wurtzite InN (P6₃mc) was studied in GGA-PBEsol, where its single-crystal elastic constant C44 equals 48.16 GPa, its VRH Poisson's ratio equals 0.324, its Vickers hardness predicted by an empirical model equals 8.184 GPa, its isotropic aggregate V_P equals 5.477 km s⁻¹, its polycrystalline shear wave velocity equals 2.793 km s⁻¹ and its θ_D^el equals 374.5 K. In experiments on it, the Vickers hardness is 11.2 GPa and the Debye temperature is 660 K (wurtzite, calorimetric, calorimetry). In experiments on InN (P63mc), the C44 is 55 GPa (film, grazing-incidence inelastic x-ray scattering).
AuPdSbSn (P3m1) was studied in PET-MAD-S 1.6 (machine-learned potential), where its single-crystal elastic constant C44 equals 17.32 GPa, its VRH Poisson's ratio equals 0.401, its isotropic aggregate V_P equals 3.070 km s⁻¹, its polycrystalline shear wave velocity equals 1.250 km s⁻¹ and its θ_D^el equals 150.6 K.
AlGa₂N₃ (I4̄m2) was studied in PET-OMAD-S (machine-learned potential), where its single-crystal elastic constant C44 equals 145.3 GPa, its VRH Poisson's ratio equals 0.264, its Vickers hardness predicted by an empirical model equals 15.66 GPa, its isotropic aggregate V_P equals 7.885 km s⁻¹, its polycrystalline shear wave velocity equals 4.463 km s⁻¹ and its θ_D^el equals 662.8 K.
BRuZr₂ (P6₃/mmc) was studied in PET-MAD-S 1.6 (machine-learned potential), where its single-crystal elastic constant C44 equals 70.56 GPa, its VRH Poisson's ratio equals 0.307, its isotropic aggregate V_P equals 5.478 km s⁻¹, its polycrystalline shear wave velocity equals 2.890 km s⁻¹ and its θ_D^el equals 377.3 K.
Within GGA-PBEsol, AlB2-type B₂Ta (P6/mmm) is found to have a single-crystal elastic constant C44 of 233.9 GPa, a VRH Poisson's ratio of 0.223, an isotropic aggregate V_P of 7.009 km s⁻¹, a polycrystalline shear wave velocity of 4.183 km s⁻¹ and a θ_D^el of 661.3 K. Experiment gives it a Debye temperature of 452 K (calorimetric, low temperature, acoustic modes only convention, low-temperature heat capacity).
CoCuAl2 (Fm-3m) was studied in r²SCAN, where its single-crystal elastic constant C44 equals 127.4 GPa, its intraband plasma frequency ω_p (isotropic average) equals 6.293 eV, its directionally averaged resistivity–mean free path product equals 7.889 10⁻¹⁶ Ω m², its VRH Poisson's ratio equals 0.303, its isotropic aggregate V_P equals 6.612 km s⁻¹ and its polycrystalline shear wave velocity equals 3.517 km s⁻¹.
BeSeTeZn (P3m1) was studied in PET-OMat-S+D3(BJ) (machine-learned potential), where its single-crystal elastic constant C44 equals 24.69 GPa, its VRH Poisson's ratio equals 0.281, its isotropic aggregate V_P equals 4.458 km s⁻¹, its polycrystalline shear wave velocity equals 2.460 km s⁻¹ and its θ_D^el equals 290.5 K.
Within PET-OMat-S (machine-learned potential), C₂HfNb (P4/mmm) is found to have a single-crystal elastic constant C44 of 154.3 GPa, a VRH Poisson's ratio of 0.219, an isotropic aggregate V_P of 6.939 km s⁻¹, a polycrystalline shear wave velocity of 4.161 km s⁻¹ and a θ_D^el of 599.9 K.
Within PET-OMAD-S (machine-learned potential), ordered Sn₀.₂₅Si₀.₇₅ (P3m1) is found to have a single-crystal elastic constant C44 of 30.33 GPa, a VRH Poisson's ratio of 0.279, a Vickers hardness predicted by an empirical model of 5.457 GPa, an isotropic aggregate V_P of 5.706 km s⁻¹, a polycrystalline shear wave velocity of 3.158 km s⁻¹ and a θ_D^el of 367.0 K.
Au (Fm-3m) was studied in GGA-PBEsol, where its single-crystal elastic constant C44 equals 35.22 GPa, its VRH Poisson's ratio equals 0.435, its isotropic aggregate V_P equals 3.279 km s⁻¹, its polycrystalline shear wave velocity equals 1.114 km s⁻¹ and its θ_D^el equals 146.7 K. Experiment gives it a C44 of 41.5 GPa (fcc, single crystal, 298 K, adiabatic), a Poisson's ratio of 0.44 (polycrystal, 295 K), a longitudinal speed of sound of 3.2 km/s, a transverse speed of sound of 1200 m/s (293 K, hard drawn) and a Debye temperature of 175 K (Bloch-Grüneisen fit to resistivity).
Within PET-OMat-S (machine-learned potential), ordered Hf₀.₂₅Zr₀.₂₅Ti₀.₅N (P4/mmm) is found to have a single-crystal elastic constant C44 of 110.2 GPa, a VRH Poisson's ratio of 0.273, an isotropic aggregate V_P of 7.420 km s⁻¹, a polycrystalline shear wave velocity of 4.146 km s⁻¹ and a θ_D^el of 619.6 K.
Within PET-OMAD-S (machine-learned potential), RuCoSi2 (P4/mmm) is found to have a single-crystal elastic constant C44 of 94.28 GPa, a VRH Poisson's ratio of 0.321, an isotropic aggregate V_P of 6.863 km s⁻¹, a polycrystalline shear wave velocity of 3.526 km s⁻¹ and a θ_D^el of 522.8 K.
SrRu2P2 (I4/mmm) was studied in PET-OMAD-S (machine-learned potential), where its single-crystal elastic constant C44 equals 40.61 GPa, its VRH Poisson's ratio equals 0.234, its isotropic aggregate V_P equals 4.972 km s⁻¹, its polycrystalline shear wave velocity equals 2.928 km s⁻¹ and its θ_D^el equals 370.7 K.
CdGeN₂ (R3̄m) was studied in PET-MAD-S 1.6 (machine-learned potential), where its single-crystal elastic constant C44 equals 51.51 GPa, its VRH Poisson's ratio equals 0.315, its isotropic aggregate V_P equals 6.171 km s⁻¹, its polycrystalline shear wave velocity equals 3.205 km s⁻¹ and its θ_D^el equals 481.3 K.
Within SevenNet-0 (machine-learned potential), GeMgO₂ (R3̄m) is found to have a single-crystal elastic constant C44 of 23.41 GPa, a VRH Poisson's ratio of 0.361, an isotropic aggregate V_P of 6.309 km s⁻¹, a polycrystalline shear wave velocity of 2.941 km s⁻¹ and a θ_D^el of 441.8 K.
Within PET-OMAD-S (machine-learned potential), defect chalcopyrite Al₂CdS₄ is found to have a single-crystal elastic constant C44 of 31.65 GPa, a largest normal-mode wavenumber at the simulation cell's Brillouin-zone center of 440.7 cm-1, a VRH Poisson's ratio of 0.264, an isotropic aggregate V_P of 4.735 km s⁻¹, a polycrystalline shear wave velocity of 2.681 km s⁻¹ and a θ_D^el of 316.4 K.